Task: estimate the PET-MAD-S 1.6 (machine-learned potential) result for V<sub>2</sub>Ca<sub>3</sub>O<sub>7</sub> (I4/mmm, #139).
Answer: V/N 11.3 A^3/atom

Q: What does HSE06+D3 give for AlPSiS (P3m1, #156)?
A: The unit cell dimension a is 3.538 Å, the c-axis lattice parameter is 7.943 Å, the ρ is 2.277 g/cc and the average nearest-neighbor distance is 2.279 Å.

Q: What does MN15-L give for SnS2 (Fd-3m) (at 3 GPa)?
A: The hole conductivity effective mass (directional harmonic mean) is 0.789 m0.

Task: estimate the Hartree-Fock result for CdCa<sub>2</sub>O<sub>3</sub> (C2/m, #12).
Answer: computed bandgap energy 12.18 eV

Q: What does HSE06 give for FeCo3Ni (P21/m) (remark: doubtful: it includes the strain energy of another functional's geometry)?
A: The enthalpy of formation is -0.12 eV atom⁻¹.

Q: What does HSE03 give for Bi<sub>2</sub>Sc<sub>6</sub>SbTe<sub>3</sub> (C2/m, #12)?
A: The average DOS within approximately ±0.4 eV of the Fermi level is 0.488 states/eV per atom.

Q: What does MACE-MPA-0 (machine-learned potential) give for InV<sub>3</sub> (P6<sub>3</sub>/mmc, #194)?
A: The V/N is 15.7 A^3/atom.

Q: What does PBEsol+DMFT give for CuRu<sub>4</sub> (I4/m, #87) (+5.4% [100]/[001] shear strain)?
A: The largest paramagnetic-state d-shell local moment at long times is 0.200 μ_B, the instantaneous d-shell moment (maximum over sites) is 1.602 μ_B and the quasiparticle mass enhancement is 1.265.

Task: estimate the PET-OMAD-S (machine-learned potential) result for WV<sub>3</sub>Ta<sub>4</sub> (P4/mmm, #123).
Answer: stiffness matrix element C44 22.74 GPa, Poisson's ratio ν<sub>H</sub> in the Hill approximation 0.422, longitudinal wave velocity of the polycrystalline aggregate 3.978 km s⁻¹, S-wave velocity of the polycrystalline material 1.463 km s⁻¹ and Debye temperature from elastic constants 197.7 K

Task: estimate the r2SCAN result for Sm6TaO12 (R-3).
Answer: V/N 14.3 A^3/atom

Q: What does HSE06 give for CoB (I4<sub>1</sub>/amd, #141) (biaxially strained by -1% in the (001) plane)?
A: The V/N is 7.4 A^3/atom.
When unstrained CoB (Pnma) is measured, the volume is 7.86 Å³/atom (diffraction).

Task: estimate the PBEsol+DMFT result for Ga<sub>2</sub>Ir<sub>4</sub>VMg (P4/mmm, #123).
Answer: computed bandgap energy 0.00 eV

Q: What does PBEsol give for ZnBa<sub>4</sub>O<sub>5</sub> (I4, #79)?
A: The hole conductivity effective mass (directional harmonic mean) is 1.486 m0.

Task: estimate the HSE06+BSE result for BaSiP<sub>2</sub>O<sub>8</sub> (C2/m, #12) (biaxially strained by -1.6% in the (001) plane).
Answer: index of refraction at 589 nm (excitons included) 1.724

Q: What does PBEsol+SOC give for Mn3Ge (Pm-3m) (+4.5% shear strain between [001] and [110])?
A: The average DOS within approximately ±0.2 eV of the Fermi level is 1.132 states/eV per atom, the maximum spin magnetic moment on a single atom is 1.668 μ_B and the magnitude of the largest atomic orbital magnetic moment is 0.019 μ_B.
In the lab, Mn3Ge (P63/mmc) shows an ordered moment of 2.5 μB (for Mn, roughly, at 100 K, by neutron diffraction, on a powder).

Task: estimate the RPA@r²SCAN result for TaHfSTe<sub>3</sub> (P3m1, #156).
Answer: enthalpy of formation -0.77 eV atom⁻¹

Q: What does PBEsol give for Y2Co8SiGe (Immm)?
A: The enthalpy of formation is -0.33 eV atom⁻¹.

Task: estimate the LDA result for HfZr3Se6Te2 (P3m1) (at 1.5 GPa).
Answer: average DOS within approximately ±0.4 eV of the Fermi level 0.242 states/eV per atom

Task: estimate the r2SCAN result for FeRuSr<sub>2</sub>O<sub>6</sub> (C2/m, #12).
Answer: maximum spin magnetic moment on a single atom 3.992 μ_B

Q: What does r²SCAN+D3(BJ) give for PtZrSe<sub>3</sub>Te (Cm, #8) (at a pressure of 1.5 GPa)?
A: The unit cell dimension a is 13.88 Å, the unit cell dimension b is 3.724 Å, the c-axis lattice parameter is 6.242 Å, the ρ is 7.446 g/cc, the average nearest-neighbor distance is 2.575 Å and the minimum first-shell distance around Se is 2.527 Å.

Q: What does vdW-DF2 give for Ni<sub>9</sub>TiZrY (R3m, #160) (biaxially strained by +2% in the (0001) plane)?
A: The average DOS within approximately ±0.4 eV of the Fermi level is 1.118 states/eV per atom.

Task: estimate the r2SCAN result for Ni5AuIn9 (P31m).
Answer: ρ 9.206 g/cc, average nearest-neighbor distance 2.648 Å, unit cell dimension a 7.672 Å, c-axis lattice parameter 5.392 Å and mean bond length between the Au site and its 11 nearest neighbours 2.860 Å

Q: What does r2SCAN give for Pt<sub>12</sub>Cr (Im-3, #204) (remark: not the ground state; doubtful)?
A: The V/N is 15.6 A^3/atom.

Task: estimate the PBEsol result for ordered Mg<sub>0.25</sub>Cd<sub>0.25</sub>Zn<sub>0.5</sub>Te (I-4m2, #119).
Answer: enthalpy of formation -0.33 eV atom⁻¹